Computed values

Formula  Symmetry  Functional  Result  experiment
chalcopyrite ZnGeP2  I-42d  rVV10  single-crystal elastic constant C33 116 GPa; single-crystal elastic constant C44 61.4 GPa; single-crystal elastic constant C66 60.4 GPa  -
CeAl2  Fd-3m  HSEsol  length of lattice vector a 8.017 Å  a = 8.059 Å (Cu2Mg type)
GdRh2  Fd-3m  PBE+D3  ΔH_f -0.7 eV atom⁻¹  formation enthalpy = -196 kJ/mol, or -0.678 eV per atom (give or take 0.017, by direct synthesis calorimetry)
rhombohedral rubidium metaborate  R-3c  PBE0  theoretical direct band gap 6.34 eV  -
tetragonal CsAuBr3 perovskite  I4/mmm  r2SCAN  theoretical electronic band gap 0.6 eV  band gap = 1.6 eV
melilite-type CdSr2Ge2OS6  -  HSE06  theoretical electronic band gap 3.6 eV  band gap = 3.62 eV (optical)
tetragonal CuNd2BaO5  P4/mbm  PBEsol  length of lattice vector a 6.670 Å; c-axis length 5.785 Å  a = 6.703, c = 5.819 Å
monoclinic dithallium tritelluride  Cc  HSE06, corrected for spin-orbit coupling  theoretical direct band gap 1.04 eV  Tl2Te3 (C2/c): band gap = 0.7 eV
rock-salt lithium chloride  -  r²SCAN0  Debye temperature 440 K  Debye temperature = 422 K
LaPd2As2  I4/mmm  optB88-vdW  cell volume per atom 20 A^3/atom  -
wurtz-stannite CdCu2SiS4  -  vdW-DF2  length of lattice vector a 7.872 Å; b 6.700 Å; c-axis length 6.473 Å  a = 7.609, b = 6.481, c = 6.249 Å (single crystal, 296 K, single-crystal XRD, on the paper's own axes)
C15 CaAl2  Fd-3m  r2SCAN  cell volume per atom 21 A^3/atom  volume = 21.49 Å³/atom (diffraction)
rock-salt NaCl  Fm-3m  r2SCAN  single-crystal elastic constant C33 62.7 GPa; single-crystal elastic constant C44 14.5 GPa; single-crystal elastic constant C66 14.5 GPa  C44 = 12.7 GPa (rock-salt, single crystal, bending and twisting rods), C66 = 12.8 GPa (single crystal)
A15 triniobium germanide  Pm-3n  optB88-vdW  cell volume per atom 17 A^3/atom  volume = 17.25 Å³/atom (diffraction)
xenotime ytterbium(III) phosphate  -  PBEsol  m_spin(Yb) 0.82 μB  -
pyromorphite (lead chloride phosphate)  -  revPBE  ΔH_f -1.7 eV atom⁻¹  -